DFT results

r2SCAN meta-GGA gives Ba2CrTeO6 (Fm-3m) a minimum optical phonon frequency ω_min at the Γ point (imaginary modes negative) of 124.6 cm-1. mTASK gives Al2SnS (I-42d) a CBM effective mass of 0.31 m₀. PET-OMAD-S (machine-learned potential) predicts that Mg2CdZnTe4 (I-4) (remark: without LO-TO splitting) has a maximum zone-center phonon frequency (no LO-TO splitting) of 256 cm-1. HSEsol predicts that NbAu2 (I4/mmm) has a near-Fermi-level density of states (DOS, window half-width ≈ 0.2 eV) of 0.433 states/eV per atom and an average Fermi velocity of 5.437 10⁵ m/s. MACE-MPA-0 (machine-learned potential) predicts that ZnRh2NiC (P4/mmm) has a formation energy of -0.1 eV per atom. r2SCAN meta-GGA predicts that In4NSbAs2 (Pm) has a crystal density of 5.929 g/cm³, an average nearest-neighbor distance of 2.436 Å, a lattice constant a of 5.869 Å, a cell length b of 4.183 Å, a unit-cell edge length c of 8.497 Å and a lattice parameter β (conventional cell) of 90.37 deg. DFT (PBEsol) predicts that Al2PAs (P3m1) ((0001)-plane biaxial strain: -2.4%) has a minimum optical phonon frequency ω_min at the Γ point (imaginary modes negative) of 79.16 cm-1, a lattice thermal conductivity (κxx + κyy + κzz)/3 at 300 K of 44.20 W/(m·K), a κph(300 K) perpendicular to the c axis of 47.59 W/(m·K), a phonon thermal conductivity along the c-axis at 300 K of 37.42 W/(m·K) and an average lattice thermal conductivity of the isotopically pure crystal at 300 K of 44.20 W/(m·K). HISS+SOC gives Ti6Mn3Al2Tl (Cmmm) (at the lattice parameters of Ti6Mn3TlIn2) a calculated band gap of 0.0 eV. PET-MAD-S 1.6 (machine-learned potential) predicts that MgCd3Zn2O6 (P3m1) has a c44 of 18.05 GPa, a Poisson's ratio (Voigt–Reuss–Hill average) of 0.403, a speed of sound (longitudinal, polycrystalline) of 5.035 km s⁻¹, a vt (polycrystal) of 2.031 km s⁻¹ and a Debye temperature from elastic wave velocities of 284.7 K. DFT (PBEsol) gives AuCuAg (P3m1) a volume per atom of 15 Å³ per atom. DFT (PBEsol) predicts that Mg2YSi2 (P4/mmm) ((001)-plane biaxial strain: -0.8%) has a near-Fermi-level density of states (DOS, window half-width ≈ 0.2 eV) of 0.372 states/eV per atom, a strain energy per atom of 1.257 meV atom⁻¹ and a half-trace of the in-plane stress tensor (compression negative) of -1.270 GPa. DFT (PBEsol) predicts that strontium titanate (R-3) ((10-10)-plane biaxial strain: +1.5%) has a volume per atom of 13 Å³ per atom. Experiment gives unstrained SrTiO3 (Pm-3m) a volume of 11.85 Å³/atom (diffraction).